DFT results

Formula & Symmetry & System & Theory & Remark & Result & experiment \\
\hline
Ta$_5$Ga$_2$C$_3$ & R$\bar{3}$m, No. 166 & - & the bands' velocities (r2SCAN, with PBEsol's spin-orbit correction) & - & Drude plasma energy at the r2SCAN level, with any correction for the spin-orbit interaction 3.04 eV & - \\
CaPtIn & Pnma, No. 62 & - & r2SCAN meta-GGA & - & V/N 22.4 A^3/atom & volume 22.16 Å³/atom (diffraction) \\
KBaAg$_2$Te$_4$(103) & I4mm, No. 107 & - & r2SCAN+rVV10 & - & specific surface energy 0.50 J/m² & - \\
YCo$_5$(11$\bar{2}$0) & P6/mmm, No. 191 & - & r2SCAN meta-GGA & - & work function 3.97 eV & - \\
germanium ditelluride & I$\bar{4}$2d, No. 122 & - & HSE06+D3 & - & ΔH$_f$ 0.00 eV per atom & - \\
BaZnOSe & P6$_3$mc, No. 186 & - & HSE06 hybrid DFT & - & theoretical lowest direct bandgap 3.07 eV & - \\
Sc$_3$GaO$_6$ & R$\bar{3}$, No. 148 & - & r2SCAN meta-GGA & - & ion-clamped dielectric constant (r²SCAN) 4.18 & - \\
HfSnO$_4$ & Cmmm, No. 65 & - & r2SCAN meta-GGA & - & electron Fröhlich coupling constant α 1.47; electron Fröhlich polaron binding energy E$_{pol}$ 113.3 meV; m$_p$* (large electron polaron) 0.479 m0; hole Fröhlich coupling constant α 3.25; Fröhlich polaron binding energy for holes 257.0 meV; large-polaron mass m$_{pol}$ (holes) 3.601 m0 & - \\
AgCuIn$_2$Te$_2$Se$_2$ & C2, No. 5 & - & Boltzmann equation in r2SCAN+rVV10 & - & off-diagonal fraction κ$_{OD}$/κ$_L$ at 300 K (BTE, r2SCAN) 5.00 %; κ$_L$,max/κ$_L$,min at 300 K (r2SCAN, BTE) 1.28; lowest principal lattice thermal conductivity at 300 K from the phonon Boltzmann equation with r2SCAN force constants 1.82 W/m-K; average phonon linewidth-to-frequency ratio at 300 K from the Boltzmann transport equation with r2SCAN 3.50 %; isotropically averaged lattice contribution to the thermal conductivity at 300 K (vdW-corrected r2SCAN) 2.08 W/m-K & - \\
CaLaFeVO$_6$ & Pc, No. 7 & - & r2SCAN meta-GGA & the magnetic order is undecided & maximum on-site magnetic moment 3.78 μB; saturation magnetization 0.41 T; unsigned degree of spin polarisation at E$_F$ 100 %; energy gain of the FM state over the most stable alternative spin configuration -86 meV per magnetic atom & - \\
TbPd2Cu3 & P6/mmm & (0001) face & r2SCAN meta-GGA & - & specific surface energy 1.52 J/m² & - \\
CuCdGaS$_3$ & Cc, No. 9 & - & HSE06 hybrid DFT & - & theoretical energy band gap 1.75 eV & - \\
ZnSbO$_2$Cl & P2$_1$/m, No. 11 & - & r2SCAN+rVV10 & - & B$_0$ 52 GPa & - \\
Li3Ni5O10 & P1 & - & r2SCAN+U & - & ΔH$_f$ -1.26 eV per atom & - \\
Bi & Im-3m & - & r2SCAN+rVV10 & - & calculated density 11.32 g/cc; energy above the lowest-energy combination of other phases 189 meV per atom; atomization energy per atom 2.34 eV per atom; electronic DOS g(E$_F$) 0.62 per eV per atom & Bi (R-3m): cohesive energy 50 kcal/mol (298 K); Bi (phase not stated): density 9.8 g/cm³ (solid phase) \\
GaAl$_7$O$_{12}$ & R$\bar{3}$, No. 148 & - & r2SCAN meta-GGA & - & κ$_L$ along a at 300 K (BTE, r2SCAN) 18.51 W/m-K; κ$_L$ along b at 300 K (r2SCAN, phonon BTE) 18.51 W/m-K; c-axis lattice thermal conductivity at 300 K from the Boltzmann transport equation with r2SCAN 20.54 W/m-K; MFP below which phonons contribute 50% of κ$_{lat}$ at 300 K (r²SCAN, BTE) 97.3 nm; average lattice thermal conductivity κ$_L$ at 300 K without isotope scattering (Boltzmann transport equation, r2SCAN) 19.26 W/m-K; r2SCAN BTE 4ph share of heat-carrying phonon scattering at T = 300 K 2.3 % & - \\
Ni3RhSi4 & Pmn21 & - & r2SCAN meta-GGA & - & phonon-limited resistivity at 300 K along the most conductive direction (r2SCAN) 17.57 μΩ cm & - \\
MnCo$_2$In$_2$ & Immm, No. 71 & - & r2SCAN meta-GGA & - & shear elastic modulus 46 GPa; elastic modulus 120 GPa & - \\
Pa2Co6B & Fm-3m & (111) surface & r2SCAN meta-GGA & - & work function 4.12 eV & - \\
CaNi(CO$_3$)$_2$ & R$\bar{3}$, No. 148 & - & r2SCAN+U & - & calculated density 3.45 g/cc; energy above the lowest-energy combination of other phases 3 meV per atom & - \\
ScInTe$_3$ & Cmc2$_1$, No. 36 & - & HSE06+D3 & - & net spin moment 0.00 μB per atom & - \\
In$_2$Se$_2$S & P6$_1$, No. 169 & - & r2SCAN meta-GGA & - & B$_0$ 24 GPa & - \\
CaSnSe$_2$ & P4/mmm, No. 123 & - & r2SCAN+rVV10 & - & shear elastic modulus 31 GPa; elastic modulus 79 GPa & - \\
MgCd2ZnTe4 & I-4 & - & r2SCAN+rVV10 & - & calculated density 5.26 g/cc; energy above the lowest-energy combination of other phases 8 meV per atom; atomization energy per atom 2.66 eV per atom & - \\